Calculated properties

SnAlZn3Pt3 (Amm2) / PBE / mass density 12.04 g/cc / ⟨d_NN⟩ 2.621 Å / unit-cell edge length a 4.224 Å / unit-cell edge length b 7.322 Å / unit cell dimension c 8.268 Å / mean Al-site bond distance (CN = 10) 2.760 Å
rock-salt HfC, +1% biaxial strain in the (001) plane, other dimensions held / SevenNet-0 (machine-learned potential) (remark: without LO-TO splitting) / ω_max(Γ) 350 1/cm
PdCo3Fe4 (Im-3m), +1.5% uniaxial strain along [111] / LDA / unit-cell edge length a 5.659 Å / mass density 9.288 g/cc / ⟨d_NN⟩ 2.440 Å / shortest Fe–neighbor distance in the first coordination shell 2.440 Å / largest Fe–ligand distance in the first coordination shell 2.481 Å / mean transverse normal strain -0.381 %
Hg3STe2 (P3m1), -0.75% uniaxial strain along [0001] / PBE+D3 / strain-induced change in total energy 0.284 meV atom⁻¹ / uniaxial tensile stress (negative in compression) -0.366 GPa
Na2CO3 (C2/m), +3% biaxial strain in the (001) plane, other dimensions held / HSE06@PBE / calculated smallest direct gap 5.778 eV
ordered Ta0.2Nb0.8N (Amm2), +2.25% biaxial strain in the (001) plane / PBEsol (remark: doubtful: two programs disagree under PBEsol) / strain-induced change in total energy 24.25 meV atom⁻¹
W2ZnCaO8 (P2) / PBE / calculated band gap 3.14 eV
Mo5HfCN5 (P3m1), -0.75% biaxial strain in the (0001) plane / PBE / mean density of states in a window of roughly ±0.4 eV centred on E_F 0.410 states/eV per atom / strain-induced change in total energy 2.384 meV atom⁻¹ / direction-averaged in-plane stress σ_ip (positive for tension) -4.786 GPa
Zn2SrSb2 (P-3m1), at 8 GPa / r2SCAN / calculated band gap 0.19 eV; vs measured: Zn2SrSb2 (P-3m1) at ambient pressure: band gap = 0.27 eV (polycrystal, thermal gap from the Seebeck maximum)
MgB2ZrO6 (R-3) / MACE-MPA-0 (machine-learned potential) / C44 59.63 GPa / Poisson's ratio ν_H in the Hill approximation 0.267 / longitudinal sound velocity v_l (polycrystalline) 7.783 km s⁻¹ / S-wave velocity of the polycrystalline material 4.391 km s⁻¹ / Debye temperature from elastic constants 668.3 K
ScSbSe2Te (R3m) / PBE+D3(BJ) / minimum optical phonon frequency ω_min at the Γ point (imaginary modes negative) 61.30 1/cm
Ga2AlPAs2 (P3m1) / r2SCAN (remark: without LO-TO splitting) / ω_max(Γ) 415 1/cm